Computed values

crystal & space group & case & functional & remark & result & observed \\
\hline
ZnPbSSe & Pmm2, No. 25 & - & WC & - & direction-averaged hole mass mh (harmonic mean) 0.584 m_e & - \\
Sr2AlTaO6 & P4/mmm & - & PET-OMat-S (machine-learned potential) & - & V/N 12.4 Å3/atom & - \\
In3GaSe3S & P3m1 & - & r²SCAN+D4 & - & conduction-band effective mass 0.12 m_e & - \\
1T-tin(IV) selenide & P-3m1, No. 164 & - & rev-vdW-DF2 & - & polycrystalline shear modulus in the Voigt-Reuss-Hill approximation 18.15 GPa; VRH-averaged elastic modulus E 45.84 GPa; elastic constant C11 97.96 GPa; elastic constant C12 27.51 GPa; elastic constant C13 16.98 GPa & - \\
Co4WTa & F-43m, No. 216 & magnetic ordering: ferromagnetic & PW91 & - & average DOS within approximately ±0.2 eV of the Fermi level 1.629 states/eV per atom; spin polarisation of the electronic states near the Fermi level -18.70 %; maximum spin magnetic moment on a single atom 0.375 μB & - \\
ZnPdP4 & Pc, No. 7 & - & PW91 & - & enthalpy of formation -0.21 eV/atom & - \\
CuLiH2 & P4/mmm, No. 123 & - & MACE-MPA-0 (machine-learned potential) & - & polycrystalline shear modulus in the Voigt-Reuss-Hill approximation 39.86 GPa; VRH-averaged elastic modulus E 99.94 GPa; elastic constant C11 153.7 GPa; elastic constant C12 62.35 GPa; elastic constant C13 28.57 GPa; elastic constant C33 93.07 GPa & - \\
vacancy-ordered double perovskite rubidium hexachlorostannate(IV) & - & under uniaxial strain of +3% in the [110] direction, other dimensions fixed & GGA-PBEsol & without LO-TO splitting & highest Γ-point phonon frequency 300 cm⁻¹ & unstrained Rb2SnCl6 (Fm-3m): highest zone-centre phonon 318.2 cm⁻¹ (single crystal, 295 K, Raman) \\
cerium hexaboride (CeB6) & Pm-3m, No. 221 & +1% uniaxial strain parallel to [111] & PBEsol+D3(BJ) & - & V/N 9.6 Å3/atom & unstrained CeB6 (Pm-3m): volume 10.16 Å³/atom (338 K, diffraction) \\
Ni2Co3Si10 & C2/m, No. 12 & +2.4% (001) biaxial strain & MACE-MPA-0 (machine-learned potential) & - & energy relative to the unstrained structure 10.53 meV atom⁻¹; avg. in-plane stress (+ = tension) 5.220 GPa & - \\
Ni5Cu3Sn4 & P3m1 & - & LAK & doubtful: it includes the strain energy of another functional's geometry & enthalpy of formation 0.13 eV/atom & - \\
ZrO2 & P42/nmc & - & DFT-LDA & - & computed Eg (direct) 4.036 eV & ZrO2 (tetragonal, P42/nmc): smallest direct gap 5.87 eV (film, nanostructure, 5 nm layers in Al2O3 nanolaminate, Al2O3 absorption subtracted, optical transmission and reflection) \\